Computed values

- zinc-blende boron monophosphide(110) surface [F-43m], film thickness 11.2 Å: hybrid DFT (HSE06) conduction band minimum below the vacuum level 5.07 eV
- NaCl-type strontia(001) surface, film thickness 7.8 Å: DFT-PBE conduction band minimum below the vacuum level 1.26 eV [experiment: SrO (Fm-3m): electron affinity = 1 eV]
- CuInP2Se6 [P-31c], sheet, 2 layers: PBEsol+D3(BJ) conduction band minimum below the vacuum level 4.87 eV
- GeBi2Te4 [R3m], atomically thin sheet, thickness 1 layer: DFT (LDA) (remark: doubtful) conduction band minimum below the vacuum level 4.65 eV
- 3R-WS2 [R3m], sheet, 1 layer: HSE06@PBE conduction band minimum below the vacuum level 3.34 eV
- KYS2 [R-3m], (11-20) surface, 4.1 Å film: DFT-PBE conduction band minimum below the vacuum level 2.30 eV
- AlBP2(11-20) surface [P3m1], film thickness 3.5 Å: HSE06@PBE conduction band minimum below the vacuum level 4.10 eV
- PbGeSSe [Pmn21], (010) surface, 11.5 Å film: DFT-PBEsol conduction band minimum below the vacuum level 3.02 eV
- zinc(II) sulfide(001) surface [P42/mnm], film thickness 7.6 Å: DFT (r2SCAN) conduction band minimum below the vacuum level 3.28 eV [experiment: ZnS (zincblende, F-43m): electron affinity = 3.9 eV]
- HgZnSeTe(11-20) surface [R3m], film thickness 4.4 Å: DFT-PBE conduction band minimum below the vacuum level 3.73 eV
- Cd2HgSeTe2 [P3m1], (11-20) surface, 4.5 Å film: hybrid DFT (HSE06) conduction band minimum below the vacuum level 3.34 eV
- wurtzite CdS [P63mc], (10-10) surface, 10.9 Å film: vdW-DF2 conduction band minimum below the vacuum level 4.70 eV [experiment: CdS (P63mc): electron affinity = 4.8 eV (single crystal, photoemission)]
- Bi3SbSeSTe4, atomically thin sheet: DFT-PBEsol (remark: doubtful) conduction band minimum below the vacuum level 4.43 eV
- Sn2Ge2TeSe7, atomically thin sheet: DFT (r2SCAN) (remark: doubtful) conduction band minimum below the vacuum level 5.71 eV
- BiSbSeTe2 [R3m], atomically thin sheet, 2-layer-thick film: DFT-PBE conduction band minimum below the vacuum level 4.51 eV
- silicon dioxide(010) surface [Cc], film thickness 4.4 Å: DFT-PBEsol conduction band minimum below the vacuum level 2.52 eV [experiment: SiO2 (amorphous): electron affinity = 0.9 eV (298 K)]